According to HSE06 hybrid DFT, cubic ordered Al₀.₇₅In₀.₂₅Se (space group Pm3̄m) has a vL (polycrystal) of 4.517 km s⁻¹, an isotropic aggregate VS of 2.416 km s⁻¹ and a Debye temperature (elastic) of 289.1 K. According to HSE06 hybrid DFT, tetragonal TiNiPd₂ (space group P4/mmm) has a volume per atom of 13.6 A^3/atom. At the DFT-LDA level, orthorhombic Al₃As₂Sb (space group Imm2) shows an electron band mass of 0.33 m0. At the vdW-DF3-opt2 level, hexagonal KIrTe₂ (space group P6₃/mmc) shows a calculated energy band gap of 0.66 eV. According to GGA-PBEsol, BaHgF4 (space group P4/mmm) (remark: doubtful: two programs disagree under PBEsol) has an extinction coefficient k at 193 nm of 0.469. At the HISS+SOC level, tetragonal HgInAlTe₄ (space group I4̄) shows a Debye temperature (elastic) of 172.8 K. At the r2SCAN meta-GGA level, Rb2SnBr6 (space group I4/m) shows a volume per atom of 34.6 A^3/atom. According to TM, tetragonal ZrTiAg (space group I4mm) (+2% [100] uniaxial strain) has a volume per atom of 19.0 A^3/atom. At the r2SCAN meta-GGA level, trigonal VInSbF₆ (space group P3) (remark: doubtful) shows a harmonic average of the effective mass of holes over crystal directions of 6.772 m0. At the GGA-PBEsol level, orthorhombic SrGe₄Se₂S₃ (space group Immm) (remark: doubtful) shows an electron band mass of 0.12 m0. According to HSE06 hybrid DFT, hexagonal ScAl₂N₃ (space group P6̄m2) has a length of lattice vector a of 3.469 Å, a unit-cell parameter c of 12.70 Å, a calculated density of 3.538 g/cm3, a mean nearest-neighbour distance of 1.989 Å, a shortest Al–neighbor distance in the first coordination shell of 1.965 Å and a distance from Al to its farthest first-shell neighbor of 2.184 Å. At the PET-OMAD-S (machine-learned potential) level, monoclinic ordered Ga₀.₄Al₀.₆Sb (space group C2) shows a G_VRH of 28.18 GPa, an E_VRH of 70.70 GPa, a Poisson's ratio (Hill) of 0.254, a HV (empirical estimate) of 4.256 GPa, a vL (polycrystal) of 4.236 km s⁻¹ and an isotropic aggregate VS of 2.432 km s⁻¹. According to HISS, rhombohedral Sr₂PtAl (space group R3m) has a DOS within ~0.2 eV of EF of 0.652 states/eV per atom, a Fermi-surface average of vF of 5.493 10⁵ m/s, a G_VRH of 5.94 GPa, an E_VRH of 16.51 GPa, a single-crystal elastic constant C11 of 47.69 GPa and a single-crystal elastic constant C12 of 35.80 GPa. At the mBEEF level, orthorhombic ordered In₀.₅Ga₀.₅Se (space group Pmn2₁) (remark: doubtful: it includes the strain energy of another functional's geometry) shows an E_f of -0.44 eV atom⁻¹. According to PET-OMat-S (machine-learned potential), trigonal KNaTeBr₆ (space group P312) has a G_VRH of 3.26 GPa, an E_VRH of 8.68 GPa, a single-crystal elastic constant C11 of 16.04 GPa, a single-crystal elastic constant C12 of 8.74 GPa, a single-crystal elastic constant C13 of 5.84 GPa and a single-crystal elastic constant C33 of 8.91 GPa. According to GGA-PBEsol, rhombohedral NaYIn₂Cl₆ (space group R3) has a volume per atom of 28.9 A^3/atom. According to GGA-PBEsol, Al3InNP3 (space group Cm) has a maximum zone-centre phonon frequency ω_max of the modelled cell of 675.6 cm⁻¹ and a ΔE_mix vs. Cm In₄NP₃ and Cm Al₄NP₃ of -26.82 meV/atom. At the SevenNet-l3i5 (machine-learned potential) level, orthorhombic ordered Sc₀.₂₅Ga₀.₅Al₀.₂₅N (space group Pmm2) (+2% [100] uniaxial strain) shows a strain energy Es of 3.246 meV/atom and a tension-positive uniaxial stress of 4.214 GPa. At the HSE06 hybrid DFT level, tetragonal BeHg₃S₄ (space group I4̄2m) (remark: without LO-TO splitting) shows an ω_max(Γ) of 494 cm⁻¹. According to DFT-LDA, B19 MoPt (+3.6% shear, axes [010] and [001]) has a DOS within ~0.2 eV of EF of 0.725 states/eV per atom, a Fermi-surface average of vF of 3.819 10⁵ m/s, a strain energy Es of 8.597 meV/atom and a shear stress σs of 5.189 GPa. According to PBEsol+D3, tetragonal In₄P₂BiSb (space group P4̄m2) has a volume per atom of 30.2 A^3/atom. At the r2SCAN meta-GGA level, monoclinic RbCdIrBr₄Cl₂ (space group C2) shows a length of lattice vector a of 6.669 Å, a b of 11.85 Å, a unit-cell parameter c of 7.520 Å, a calculated density of 4.371 g/cm3, a mean nearest-neighbour distance of 2.552 Å and a lattice parameter β (conventional cell) of 93.53 °. At the HSE06 hybrid DFT level, Zn2CdSe3 (space group I212121) shows a ΔE_mix vs. P6222 ZnSe and P6222 CdSe of 13.31 meV/atom. According to HISS, PtAg (space group Fddd) has a volume per atom of 16.2 A^3/atom. At the r2SCAN meta-GGA level, orthorhombic Ag₂ZnSiSe₃S (space group Pmn2₁) shows a maximum zone-centre phonon frequency ω_max of the modelled cell of 487.9 cm⁻¹ and a ΔE_mix vs. Pmn21 Ag₂ZnSiS₄ and Pmn21 Ag₂ZnSiSe₄ of -4.483 meV/atom. At the HSE06 hybrid DFT level, monoclinic Mg₃Nb₂O₈ (space group C2/m) (-3% [001] uniaxial strain) (remark: without LO-TO splitting) shows an ω_max(Γ) of 879 cm⁻¹. At the r2SCAN meta-GGA level, rutile GeO2 (space group P42/mnm) shows a volume per atom of 9.3 A^3/atom. As measured, GeO2 (P42/mnm) has a volume of 9.22 Å³/atom (diffraction). At the r2SCAN meta-GGA level, chalcopyrite MgSiP₂ shows a length of lattice vector a of 5.713 Å, a unit-cell parameter c of 10.18 Å, a calculated density of 2.285 g/cm3, a mean nearest-neighbour distance of 2.323 Å and an average distance d_avg from P to the 2 nearest atoms of 2.250 Å. When it is measured, a = 5.721 Å and the density is 2.29 g/cm³ (chalcopyrite, from lattice constants). At the HSE06 hybrid DFT level, orthorhombic ZrNi₅ (space group Cmmm) (-0.8% [010] uniaxial strain) shows a DOS within ~0.2 eV of EF of 0.361 states/eV per atom, a strain energy Es of 0.314 meV/atom and a tension-positive uniaxial stress of -1.053 GPa. At the HSE06 hybrid DFT level, tetragonal Zn₂SiO₄ (space group I4̄2m) (12 GPa) shows a calculated energy band gap of 4.94 eV. As measured, Zn2SiO4 (willemite, R-3) at ambient pressure has a band gap of 5.4 eV. According to GGA-PBEsol, Ba2SrLa3Ca6 (space group I4mm) (+1.5% biaxial strain in the (110) plane) (remark: without LO-TO splitting) has an ω_max(Γ) of 153 cm⁻¹. According to MACE-MPA-0 (machine-learned potential), tetragonal Mn₂RuAl₃ (space group P4/mmm) has a bulk modulus K of 121 GPa.